Calculated properties

We ran r2SCAN+rVV10 on monoclinic calcium scandium selenide CaSc₂Se₄ in P2/m and found that its band gap pressure coefficient is -40.1 meV/GPa, its calculated band-gap deformation potential dE_g/d ln V is 2.07 eV, its calculated V(∂E_g^dir/∂V) is 2.07 eV and its bulk modulus (K) is 51.6 GPa.

When orthorhombic intermetallic SrLaPd₂ in Amm2 is calculated with DFT-r2SCAN, the mean net atomic charge of Sr from Bader analysis is 1.29 e, the mean net atomic charge of La from Bader analysis is 1.40 e and the mean net atomic charge of Pd from Bader analysis is -1.35 e.

We ran r2SCAN+SOC on monoclinic Sr₃O₂I₂ in C2/m and found that its valence-band spin splitting is 0.00 meV, its valence-band linear Rashba/Dresselhaus spin-splitting coefficient is 0.00 eV Å, its CB spin splitting is 0.00 meV and its spin-splitting coefficient α_CB is 0.00 eV Å.

We ran r2SCAN+SOC on tetragonal GaCrCl₂F in P4/mmm and found that its magnetic anisotropy constant K is -0.65 MJ/m³ and its magnetocrystalline anisotropy (MCA) is -0.41 meV per magnetic atom.

When triclinic manganese vanadium fluoride MnVF₆ in P1̄ is calculated with r2SCAN+U, the average volume per atom is 13.2 Å³/atom.

When cubic magnesium palladium copper silicide MgPdCuSi in F4̄3m is calculated with DFT-r2SCAN, the wavelength of the reflectance dip is 700 nm and the R_min at the reflectivity dip is 16 %.

We ran DFT-r2SCAN on tetragonal intermetallic Ti₂Pd₉Pt in P4/mmm and found that its unscreened Drude plasma energy is 3.60 eV, its minimum Drude plasma frequency over polarization directions is 2.23 eV, its lowest plasmon energy is 8.63 eV, its plasmonic quality factor −ε_1/ε_2 at 633 nm is 0.19, its solar absorptance at zero transmittance is 34 % and its luminous transmittance T_lum for a 10 nm thin film is 12 %.

We ran DFT-HSE06 on monoclinic Ge₂P₂Se₆ in Pc and found that its calculated E_g^dir is 2.30 eV and its calculated band gap with SOC is 2.15 eV.

We ran DFT-r2SCAN on hexagonal lanthanum magnesium aluminum sulfide La₃MgAlS₇ in P6₃ and found that its elastic shear modulus is 31.0 GPa, its tensile modulus is 79.0 GPa, its negative ratio of transverse to axial strain is 0.28, its volumetric mass density is 4.13 g/cm3, its bulk modulus (K) is 57.8 GPa and its universal anisotropy is 0.73.

When tetragonal magnesium platinum germanide MgPt₅Ge in P4/mmm is calculated with DFT-r2SCAN (remark: metallic, and in good metals electrons carry most of the heat), the K/μ is 2.56, the longitudinal sound velocity v_L is 4.36 km/s, the sound velocity v_T (shear mode) is 2.21 km/s, the mean sound speed is 2.48 km/s, the θ_D is 294 K and the amorphous limit of the lattice thermal conductivity is 0.78 W/m-K.

We ran DFT-r2SCAN on tetragonal ordered PdIn₀.₇₅Ga₀.₂₅ in P4/mmm and found that its mean net atomic charge of Pd from Bader analysis is -0.60 e, its mean net atomic charge of In from Bader analysis is 0.61 e and its mean net atomic charge of Ga from Bader analysis is 0.57 e.

We ran DFT-r2SCAN on rhombohedral cobalt tin telluride Co₂Sn₃Te₃ in R3̄ and found that its tellurium 5s occupation number per atom is 1.8, its occupied Te 5s band centre relative to the VBM is -11.53 eV, its tellurium 5p occupation number per atom is 4.2 and its occupied Te 5p band centre relative to the VBM is -3.20 eV.

When rhombohedral intermetallic Zr₂Au₂Zn₁₅ in R3̄m is calculated with DFT-r2SCAN, the zirconium 4d occupation number per atom is 3.7, the normalized first moment of the occupied Zr 4d projected density of states about E_F is -1.91 eV, the gold 5d occupation number per atom is 9.7, the normalized first moment of the occupied Au 5d projected density of states about E_F is -5.15 eV, the zinc 3d occupation number per atom is 10 and the normalized first moment of the occupied Zn 3d projected density of states about E_F is -7.86 eV.

When orthorhombic intermetallic Nb₅Rh in Cmmm is calculated with DFT-r2SCAN, the absorption cross section per unit volume of a small sphere in water from 400 to 700 nm is 10 μm²/μm³ and the absorption cross section per unit volume of a small sphere in water from 700 to 1350 nm is 2.7 μm²/μm³.

When orthorhombic intermetallic La₆AgAu₅ in Immm is calculated with DFT-r2SCAN, the L* is 84, the CIELAB a* (+ red, − green) is -9, the b* value is 14 and the chroma C* is 17.

When monoclinic C₆H₇Br₄NTi in P2₁/c is calculated with r2SCAN+rVV10, the average volume per atom is 14.9 Å³/atom. Experimentally, C6H7Br4NTi (P21/c) has a volume of 15.21 Å³/atom (173 K, diffraction).

When tetragonal barium gold bismuth antimonide Ba₂Au₄BiSb₃ in P4̄m2 is calculated with r2SCAN+rVV10, the reflectivity (450 nm) is 49 %, the reflectivity (550 nm) is 50 %, the reflectivity (633 nm) is 49 % and the reflectivity (650 nm) is 49 %.

We ran r2SCAN+rVV10 on C9H16N3O2P in P21 and found that its K/μ is 2.14, its longitudinal sound velocity v_L is 3.89 km/s, its sound velocity v_T (shear mode) is 2.09 km/s, its mean sound speed is 2.33 km/s, its θ_D is 344 K and its amorphous limit of the lattice thermal conductivity is 1.1 W/m-K.

We ran DFT-r2SCAN on the 99Ru Mössbauer spectrum of Y3RuPd2 in P4/mmm and found that its δ(Ru) relative to metallic Ru is -0.10 mm/s, its Ru quadrupole coupling constant is 0.33 mm/s, its main component V_zz of the EFG tensor at Ru is 4.30 ×10²¹ V/m² and its asymmetry parameter of the electric field gradient at Ru is 0.00.

When orthorhombic ordered Mg₁.₅Zn₄.₅Ga in Immm is calculated with DFT-r2SCAN, the zinc 3d occupation number per atom is 10, the normalized first moment of the occupied Zn 3d projected density of states about E_F is -7.80 eV, the gallium 4s occupation number per atom is 1.6, the normalized first moment of the occupied Ga 4s projected density of states about E_F is -6.76 eV, the gallium 4p occupation number per atom is 3.5 and the normalized first moment of the occupied Ga 4p projected density of states about E_F is -3.71 eV.

When trigonal yttrium scandium gold silicide YScAu₂Si₂ in P3m1 is calculated with DFT-r2SCAN, the bulk modulus K is 113 GPa.

We ran r2SCAN+rVV10 on trigonal cesium lithium rhodium chloride Cs₂LiRhCl₆ in P3̄m1 and found that its electron effective mass in the ab plane is 1.7 m₀ and its electron mass parallel to the c-axis is 39 m₀.

We ran DFT-r2SCAN on tetragonal intermetallic PtCu₄Zn₄ in I4/mmm and found that its average Bader volume of Pt is 19.2 Å³, its average Bader volume of Cu is 12.2 Å³ and its average Bader volume of Zn is 11.8 Å³.

We ran DFT-r2SCAN on rhombohedral lead manganese indium sulfide PbMnIn₄S₈ in R3m and found that its average Bader volume of Pb is 27.6 Å³, its average Bader volume of Mn is 11.6 Å³, its average Bader volume of In is 17.1 Å³ and its average Bader volume of S is 28.5 Å³.